Calculated properties

NbRh [P4/mmm, No. 123]
functional: PET-OMat-S (machine-learned potential)
E_f: -0.4 eV per atom

BaPbZr2O6 [Pmm2, No. 25], (001) biaxial strain, ε = +3%
functional: DFT (LDA)
remark: doubtful
directional harmonic mean hole mass ⟨1/mh*⟩⁻¹: 1.639 m_0

Rb5Cl4I [P4/mmm, No. 123]
functional: DFT-PBE
lowest ω_opt(Γ) (< 0 if imaginary): -29.82 1/cm

Y4O4SeTe [C2/m, No. 12]
functional: PBE+D3(BJ)
E_f: -3.1 eV per atom

GeSi2N4 [Pm, No. 6], uniaxial strain ∥ [001]: -1%
functional: HSE06@PBE
calculated band gap: 4.9 eV

orthorhombic ZnSiN2 [Pna21], -3% uniaxial strain along [001], other dimensions held
functional: DFT-HSE06
calculated minimum direct band gap: 5.389 eV

MoFe2B4 [Immm, No. 71], (100) biaxial strain, ε = +1.5%
functional: DFT-PBE
cell parameter a: 2.952 Å
length of lattice vector b: 3.139 Å
cell length c: 12.78 Å
calculated density: 7.035 g/cc
mean nearest-neighbour distance: 1.954 Å
smallest first-neighbour distance of iron: 2.095 Å
experimental value: MoFe2B4 (Immm): a = 2.984, b = 3.128, c = 12.7 Å (diffraction, on the paper's own axes)

Ni2In-type Cu2In
functional: DFT-PBE
DOS within ~0.2 eV of EF: 0.194 states/eV per atom

InBN2 [P3m1]
functional: vdW-DF-cx
calculated band gap: 0.0 eV

Pb2HfTiO6 [Fm-3m, No. 225], (001) biaxial strain, ε = +2%
functional: r2SCANh
calculated minimum direct band gap: 3.574 eV

rock salt VC [Fm-3m, No. 225]
functional: SCAN
E_f: -0.5 eV per atom
experimental value: formation enthalpy = -100 kJ/mol (NaCl-type)

HgZn5S6 [P3m1]
functional: PBEsol+U
mean atomic volume: 19 A^3/atom

WMoS2Te2 [P3m1], +3% biaxial strain in the (0001) plane
functional: PET-OMat-S+D3(BJ) (machine-learned potential)
E(ε) − E(0): 24.84 meV/atom
average in-plane stress (tensile positive): 6.196 GPa

Hf3SnO8 [Amm2, No. 38]
functional: DFT-PBE
calculated band gap: 3.1 eV

NbP [P-6m2, No. 187]
functional: SCAN
mean atomic volume: 16 A^3/atom

K3TaNb2O9 [P4mm, No. 99], under uniaxial strain of +3% in the [110] direction, other dimensions fixed
functional: DFT-PBEsol
mean nearest-neighbour distance: 2.130 Å
smallest first-neighbour distance of niobium: 1.894 Å
distance from Nb to its farthest first-shell neighbor: 2.132 Å